First-principles data

- half-Heusler BiNiY, B_i^×, 24-atom simulation cell: DFT (PBEsol) theoretical gap between filled and empty levels 0.000 eV
- MoSTe, V_Mo^× in a sheet, with +1% equibiaxial in-plane strain applied to a 36-atom cell: DFT (PBE) height between the outermost atoms 3.409 Å, mean outward shift of the defect site's first shell of neighbours 0.033 Å, largest shift of a host atom 0.150 Å
- rutile germanium dioxide: DFT (PBE) formation energy -1.6 eV per atom [observed: formation enthalpy = -580.1 kJ/mol (298.15 K)]
- B31 nickel monosilicide, (001) facet, 11.3 Å slab: DFT (PBE) density of states within about 0.2 eV of the Fermi level 0.407 states/eV per atom
- triclinic Sn3HfCa4O12 (space group P-1, #2): DFT-LDA mean electron effective mass 0.47 electron masses
- rhombohedral AlGaNAs (space group R3m, #160), (11-20) facet, 3.5 Å slab: PW91 (remark: doubtful: it includes the strain energy of another functional's geometry) surface energy 0.1 J/m²
- hexagonal VGaC2 (space group P63mc, #186), (11-20) facet, 8.2 Å slab: DFT-LDA electron affinity 4.4 eV
- CoIr2 (space group P-3m1), (0001) surface, 12.7 Å film: WC density of states within about 0.2 eV of the Fermi level 1.294 states/eV per atom, spin polarisation near the Fermi level -14.43 %, largest spin moment on one atom 1.541 μB
- Zn4SnSiGe2N8 (space group P1): DFT (PBEsol) mean distance from Si to its 4 nearest neighbours 1.760 Å
- cubic thallium tantalum selenide (space group I-43m, #217): DFT (PBE) (remark: doubtful) hole mass (harmonic mean over directions) 1.043 m_e
- monoclinic NiPt2Co (space group P2/m, #10), V_Ni^×, vs. pure elements, 32 atoms/cell: DFT (PBEsol) formation energy 1.4 eV
- monoclinic Nb2Ta4N3 (space group C2/m, #12), Sb_Ta, 25% Sb doping: r2SCAN meta-GGA density of states within about 0.4 eV of the Fermi level 0.311 states/eV per atom
- monoclinic Ni3Pt (space group C2/c, #15), (001) facet, 5.5 Å slab: DFT (PBE) work function 5.1 eV
- orthorhombic BAl3Sb2As2 (space group Amm2, #38): r2SCAN meta-GGA lattice constant a 4.030 Å, lattice constant b 8.067 Å, lattice constant c 11.53 Å, density 4.298 g/cm³, mean distance to the nearest neighbour 2.379 Å, mean distance from Al to its 4 nearest neighbours 2.543 Å
- FeB (space group Cmcm), (001) surface, 4.4 Å film: DFT (PBEsol) surface energy 3.5 J/m²
- rhombohedral In2TeSe (space group R3m, #160), two-dimensional crystal, 2-layer slab: HSE06@PBE (remark: doubtful) ionization potential 5.4 eV
- tetragonal CuAgTi2 (space group P4mm, #99): EAM (force field) (remark: doubtful: it relaxed to a cell whose proportions differ from the given one's by over 8%) shear modulus (Hill average) 28.43 GPa, Young's modulus (Hill average) 77.68 GPa, elastic constant C11 106.0 GPa, elastic constant C12 84.94 GPa, elastic constant C13 97.31 GPa, elastic constant C33 115.5 GPa
- cubic Pt2Th (space group Fd-3m, #227), La_Th, 1/8 substitution: r2SCAN meta-GGA substitution energy -0.2 eV
- trigonal GaInN2 (space group P3m1, #156), (11-20) facet, 8.4 Å slab: PBE+D4 (remark: doubtful: it includes the strain energy of another functional's geometry) surface energy 1.6 J/m²
- monoclinic PtMoS3Se (space group Pm, #6), two-dimensional crystal, layer number N = 1: SevenNet-l3i5 (machine-learned potential) (remark: doubtful: it includes the strain energy of another functional's geometry) formation energy -0.4 eV per atom
- orthorhombic aluminum antimonide (space group Cmc21, #36), V_Al^×, -1% biaxial strain in the (10-10) plane, 32-atom supercell: DFT (PBE) (remark: doubtful) net spin moment of the cell 0.248 μB, largest spin moment on one atom 0.022 μB
- rhombohedral GaAuSTe (space group R3m, #160), (11-20) facet, 4.3 Å slab: DFT (PBE) theoretical band gap 1.8 eV
- GeAsSe, Se_Ge^× (site 1 of 2) in a sheet, 24-atom simulation cell: HSE06@PBE (remark: doubtful) electron affinity 3.9 eV
- monoclinic Al3As2Sb (space group Cm, #8), V_As^×, vs. pure elements, 30 atoms/cell: DFT (PBEsol) (remark: doubtful: it includes the strain energy of another functional's geometry) formation energy 4.0 eV